1. fluorite-type PtGa₂: DFT (PBE) cell volume per atom 18.1 Å3/atom; vs expt.: volume 17.21 Å³/atom (diffraction)
2. brucite (MgH₂O₂), at 6 GPa: PBEsol+D3(BJ) computed minimum direct band gap 5.041 eV
3. cubic MgLiBi (F-43m): DFT (PBEsol) bulk modulus B 37 GPa
4. tetragonal ordered ZnS₀.₅Te₀.₅ (P-4m2), (001) biaxial strain, ε = +3.6%: DFT (PBEsol) harmonic average of the effective mass of holes over crystal directions 0.245 m_0, VRH shear modulus G 26.69 GPa, Young's modulus (Voigt–Reuss–Hill average) 68.78 GPa, single-crystal elastic constant C11 96.52 GPa, single-crystal elastic constant C12 26.63 GPa
5. hexagonal LaRu₃B₂ (P6/mmm): DFT (PBEsol) bulk modulus B 230 GPa
6. antifluorite Mg₂Sn (Fm-3m): r2SCAN+D3(BJ)-ATM computed band-gap energy 0.22 eV; vs expt.: band gap 0.36 eV
7. cubic K₄H₃I (Pm-3m): DFT-LDA transverse acoustic velocity v_T in polycrystalline form 2.148 km s⁻¹, Debye characteristic temperature from elastic data 229.5 K
8. hexagonal ReC₂ (P6₃/mmc): DFT (PBE) cell volume per atom 9.7 Å3/atom
9. cubic diamond (C), -0.8% [001] uniaxial strain: GLLB-SC effective mass of electrons 0.38 m_0; vs expt.: unstrained C (diamond, Fd-3m): electron mass 0.386 m_e (single crystal, conductivity, time-resolved cyclotron resonance)
10. antifluorite Li₂Te: DFT (PBEsol) cell volume per atom 22.3 Å3/atom; vs expt.: volume 22.93 Å³/atom (diffraction)
11. C54-TiSi₂, at 2 GPa: DFT (PBEsol) a-axis lattice constant 4.737 Å, cell parameter along the b axis 8.137 Å, lattice parameter c 8.477 Å, crystallographic density D_x 4.230 g/cm³, nearest-neighbor distance averaged over all atoms 2.514 Å, smallest first-neighbour distance of titanium 2.527 Å; vs expt.: TiSi2 (Fddd): a = 4.8, b = 8.27, c = 8.55 Å (quoted from Rosenkranz and Frommeyer, on the paper's own axes); TiSi2 (orthorhombic, Fddd) at ambient pressure: density 4150 kg/m³
12. tetragonal Li₂CN₂ (I4/mmm), shear strain of +3.6% between the [100] and [001] directions: DFT-LDA strain energy 0.210 meV per atom, shear stress component 0.166 GPa
13. rock-salt TiN (Fm-3m), +2% uniaxial strain along [111]: DFT (PBE) electronic density of states near the Fermi level (within about 0.2 eV) 0.414 states/eV per atom, mean Fermi speed 7.106 10⁵ m/s, Drude ħω_p (rms average over x, y and z) 7.787 eV, unscreened plasma energy in the basal plane 7.877 eV, unscreened plasma frequency along c 7.604 eV, ρ × λ (directional average) 5.995 10⁻¹⁶ Ω m²; vs expt.: unstrained TiN (Fm-3m): plasma energy 7 eV
14. zinc-blende InP, uniaxially strained by +3% along [001], zero transverse strain: rev-vdW-DF2 strain energy 6.284 meV per atom, σ_uniaxial (tensile > 0) 2.507 GPa
15. wurtzite ZnO (P6₃mc): DFT (PBEsol) cell volume per atom 11.9 Å3/atom; vs expt.: volume 11.90 Å³/atom (293 K, diffraction)
16. hcp Y (P63/mmc): DFT (PBEsol) crystallographic density D_x 4.737 g/cm³, nearest-neighbor distance averaged over all atoms 3.471 Å, a-axis lattice constant 3.597 Å, lattice parameter c 5.561 Å, ⟨d_NN⟩ (Y site, 12-fold coordination) 3.534 Å; vs expt.: density 4.469 g/cm³ (hcp, 300 K), a = 3.65, c = 5.73 Å (293 K)
17. trigonal La₂Se₃ (P-3m1): PET-OMat-S (machine-learned potential) cell volume per atom 30.5 Å3/atom
18. PbHg2 (P6/mmm): PET-OMAD-S (machine-learned potential) cell volume per atom 25.2 Å3/atom
19. B1 KF, (001) biaxial strain, ε = +2%: PBEsol+D3(BJ) computed band-gap energy 6.15 eV; vs expt.: unstrained KF (rocksalt, Fm-3m): band gap 10.7 eV
20. CaMg2Bi2 (P-3m1): DFT-LDA computed minimum direct band gap 0.689 eV
21. tetragonal PbTiO3 (P4mm), +2.4% biaxial strain in the (001) plane: PW91+SOC (remark: doubtful: it relaxed to a cell whose proportions differ from the given one's by over 8%) strain energy 7.178 meV per atom, direction-averaged in-plane stress σ_ip (positive for tension) 3.114 GPa
22. AlB2-type MgB₂: PET-OMAD-S (machine-learned potential) VRH shear modulus G 121.8 GPa, Young's modulus (Voigt–Reuss–Hill average) 288.7 GPa, single-crystal elastic constant C11 442.8 GPa, single-crystal elastic constant C12 77.37 GPa, single-crystal elastic constant C13 16.39 GPa, single-crystal elastic constant C33 305.4 GPa; vs expt.: shear modulus 115.6 GPa (polycrystal, 295 K, resonant ultrasound spectroscopy), Young's modulus 273.5 GPa (ceramic, resonant ultrasound spectroscopy)
23. Cd2SSe (P-4m2), -0.8% biaxial strain in the (001) plane: DFT (PBEsol) a-axis lattice constant 4.181 Å, lattice parameter c 6.030 Å, crystallographic density D_x 5.291 g/cm³, nearest-neighbor distance averaged over all atoms 2.557 Å, smallest first-neighbour distance of cadmium 2.536 Å, longest Cd–neighbour distance in the first coordination sphere 2.620 Å
24. tetragonal TaCo₂Ag (P4/mmm): r2SCAN meta-GGA (remark: doubtful) electronic density of states near the Fermi level (within about 0.2 eV) 0.159 states/eV per atom